According to rev-vdW-DF2, orthorhombic SnSe (Pnma, #62) has an a-axis lattice constant of 11.68 Å, a unit-cell edge length b of 4.208 Å, a c-axis length of 4.434 Å, a theoretical density of 6.027 g cm⁻³, a mean nearest-neighbour (NN) spacing of 2.778 Å and a min. Se–1NN distance of 2.778 Å. Measurements on it find a = 11.48, b = 4.15, c = 4.43 Å (orthorhombic Pnma layered, ceramic, 300 K, Pnma setting, XRD, on the paper's own axes) and a density of 6.18 g/cm³ (orthorhombic distorted rock salt, 300 K).
At the DFT-PBE level, Tm2FeC4 (Ibam, #72) shows a formation energy per atom of -0.32 eV per atom.
According to DFT-PBE, wurtzite MgO (P63mc) has a computed bandgap of 3.41 eV. As measured, MgO (Fm-3m) has a band gap of 7.8 eV.
At the r²SCAN+rVV10 level, Sn4S2SeTe (Pm, #6) shows a theoretical density of 5.623 g cm⁻³, a mean nearest-neighbour (NN) spacing of 2.682 Å, an a-axis lattice constant of 4.681 Å, a unit-cell edge length b of 4.103 Å, a c-axis length of 11.46 Å and a conventional-cell β of 90.22 deg.
According to PET-OMat-S (machine-learned potential), LuLaFe4 (F-43m, #216) has a mean atomic volume of 16.4 A^3/atom.
According to DFT (r2SCAN), Ca2Au2Pb (P4/mbm, #127) (+2% strain along the [110] axis, no transverse cell relaxation) (remark: doubtful) has a strain energy per atom of 2.685 meV per atom.
At the DFT-PBE level, SiAl2 (I4/mmm, #139) (remark: doubtful) shows an average electron speed at the Fermi level of 12.30 10⁵ m/s.
According to rev-vdW-DF2, CoBr2 (C2/m) has an average distance from the Co site to its 4 nearest neighbors of 2.544 Å.
At the DFT (r2SCAN) level, ZrNb5CN5 (P4mm, #99) (uniaxial [001] strain of +1.6%) shows a density of electronic states g(E) within roughly 0.4 eV on either side of the Fermi level of 0.421 states/eV per atom.
At the DFT-PBE level, PbSiCSn (R3m, #160) (remark: doubtful: it includes the strain energy of another functional's geometry) shows a formation energy per atom of 0.41 eV per atom.
At the DFT-PBE level, LuGaAl2O6 (R3, #146) ((10-10) in-plane biaxial strain of +2.4%, no out-of-plane cell relaxation) shows a computed smallest direct gap of 3.384 eV.
At the PET-OMat-S (machine-learned potential) level, HfSi7C8 (P3m1) shows a lowest zone-center optical phonon frequency (negative if imaginary) of -36.85 cm-1.